## Rb$_{2}$MgGeTe$_{4}$ (I-42m, tetragonal), -0.8% biaxial strain in the (100) plane
DFT (r2SCAN) results
average volume per atom: 35.5 Å^3/atom

## B8 aluminum monophosphide
GFN1-xTB (tight binding) results
average volume per atom: 17.6 Å^3/atom

## SrZnO2 (P3121)
rigid-ion Morse (force field) results
elastic stiffness constant C$_{44}$: 26.30 GPa
ω$_{max}$(Γ) of the simulation cell: 718.2 cm-1
Poisson's ratio (Voigt–Reuss–Hill average): 0.364
longitudinal wave speed c$_{L}$ in a polycrystal: 4.933 km s⁻¹
transverse sound velocity v$_{t}$ of the polycrystalline aggregate: 2.278 km s⁻¹
Debye temperature Θ$_{D}$ from the average sound velocity: 306.6 K

## orthorhombic perovskite YGaO$_{3}$
HISS results
harmonic mean of the directional hole effective masses: 1.305 m_0

## vanadium(III) nitride (P-62m, hexagonal)
DFT (PBEsol) results
average volume per atom: 9.0 Å^3/atom
measured: VN (Fm-3m): volume 8.77 Å³/atom (diffraction)

## CsCuC$_{2}$ (P4$_{2}$/mmc, tetragonal), +1.5% uniaxial strain along [110], other dimensions held
hybrid DFT (HSE06) results
computed E$_{g}$ (direct): 2.919 eV

## Zr$_{4}$TiGa (P4/mmm, tetragonal)
hybrid DFT (HSE06) results
average volume per atom: 20.9 Å^3/atom

## Au$_{4}$SrAs$_{2}$ (R-3m, rhombohedral)
MN15-L results
average DOS within approximately ±0.2 eV of the Fermi level: 0.170 states/eV per atom

## Ti3ZnCo2 (P4/mmm)
DFT (LDA) results
average DOS within approximately ±0.2 eV of the Fermi level: 1.013 states/eV per atom

## ε-titanium(II) oxide
hybrid DFT (HSE06) results
remark: without LO-TO splitting
highest-frequency Γ mode without LO–TO splitting: 605 cm-1

## InAlN$_{2}$ (P3m1, trigonal), +1.5% uniaxial strain along [0001], other dimensions held
rev-vdW-DF2 results
computed bandgap: 0.57 eV
measured: Al0.5In0.5N (alloy, wurtzite, P63mc): optical gap 2.56 eV (film, sputtered on sapphire, degenerate n-type 10^20-10^21 cm-3, Burstein-Moss shifted)

## Ba$_{2}$IrO$_{4}$ (I4/mmm, tetragonal), -1% uniaxial strain along [110]
TM results
average volume per atom: 15.3 Å^3/atom

## Fe$_{3}$PdC (Pm-3m, cubic)
DFT (PBEsol) results
formation enthalpy: 0.04 eV/atom

## MgZnPbSnSe$_{4}$ (P2/m, monoclinic)
SevenNet-l3i5 (machine-learned potential) results
G$_{VRH}$: 17.79 GPa
VRH Young's modulus: 48.25 GPa
Poisson's ratio (Voigt–Reuss–Hill average): 0.356
longitudinal wave speed c$_{L}$ in a polycrystal: 3.578 km s⁻¹
transverse sound velocity v$_{t}$ of the polycrystalline aggregate: 1.691 km s⁻¹
Debye temperature Θ$_{D}$ from the average sound velocity: 195.3 K

## WTaGe$_{2}$Si$_{2}$ (Cm, monoclinic)
hybrid DFT (HSE06) results
remark: doubtful: it includes the strain energy of another functional's geometry
formation enthalpy: -0.23 eV/atom

## Hf$_{5}$Ga$_{2}$C$_{3}$ (R-3m, rhombohedral), at 8 GPa
DFT (r2SCAN) results
length of lattice vector a: 3.241 Å
c lattice constant: 48.82 Å
crystallographic density D$_{x}$: 11.98 g/cm3
mean nearest-neighbour (NN) spacing: 2.362 Å
minimum distance from C to its nearest neighbors: 2.208 Å
maximum first-shell C–neighbour separation r$_{max}$: 2.321 Å

## TiMo2NbC4 (Pmm2)
optPBE-vdW results
formation enthalpy: -0.41 eV/atom

## zinc silicon nitride (P3m1, trigonal)
mTASK results
average electron effective mass: 0.26 m_0

## Hf3TiRh4P4 (P-43m)
DFT (PBEsol) results
lowest Γ-point phonon frequency excluding acoustic modes (imaginary reported as negative): 109.7 cm-1
birefringence Δn (n$_{e}$ − n$_{o}$): 0.000

## HgSnS$_{2}$ (P6$_{3}$mc, hexagonal)
DFT (LDA) results
lowest Γ-point phonon frequency excluding acoustic modes (imaginary reported as negative): 15.71 cm-1

## In$_{2}$Ga$_{3}$As$_{2}$Sb$_{3}$ (R3m, rhombohedral), -1% biaxial strain in the (10-10) plane
DFT (PBEsol) results
lowest Γ-point phonon frequency excluding acoustic modes (imaginary reported as negative): 27.20 cm-1

## LaIn4AgS8 (R3m)
hybrid DFT (HSE06) results
computed bandgap: 0.95 eV

## Ba4N2FBr (R-3m)
hybrid DFT (HSE06) results
average electron effective mass: 0.60 m_0

## LaTeCl (Pmmn, orthorhombic)
HSE06+D3(BJ) results
average volume per atom: 35.3 Å^3/atom

## CaSnN2O8 (C2/m)
DFT (PBEsol) results
lowest Γ-point phonon frequency excluding acoustic modes (imaginary reported as negative): -117.0 cm-1
⟨ε$_{∞}$⟩: 3.575
long-wavelength index of refraction (isotropic average): 1.891

## Ba$_{3}$SnTe$_{4}$ (Pm-3m, cubic)
DFT (r2SCAN) results
average electron effective mass: 0.16 m_0

## TiMoGe$_{2}$Si$_{2}$ (Amm2, orthorhombic), -1% uniaxial strain along [001]
DFT (r2SCAN) results
computed bandgap: 0.00 eV

## Cu$_{2}$SiS$_{2}$Se (Imm2, orthorhombic), on the lattice of Cu2GeS2Se
DFT (r2SCAN) results
mean nearest-neighbour (NN) spacing: 2.230 Å
mean distance d$_{avg}$ of the 4 nearest atoms from the Si site: 2.269 Å

## KMgAsCl$_{6}$ (P312, trigonal)
DFT (PBEsol) results
average electron effective mass: 1.43 m_0

## Mn$_{2}$PtGe (P4/mmm, tetragonal)
DFT (r2SCAN) results
remark: without LO-TO splitting
highest-frequency Γ mode without LO–TO splitting: 247 cm-1

## In3AlPAs3 (R3m), +1.5% uniaxial strain along [1-100]
BLYP results
remark: doubtful: the gap is so narrow that the bands may be crossed or inverted
computed bandgap: 0.13 eV

## CdNSe$_{3}$ (R-3, rhombohedral)
rVV10 results
average volume per atom: 22.0 Å^3/atom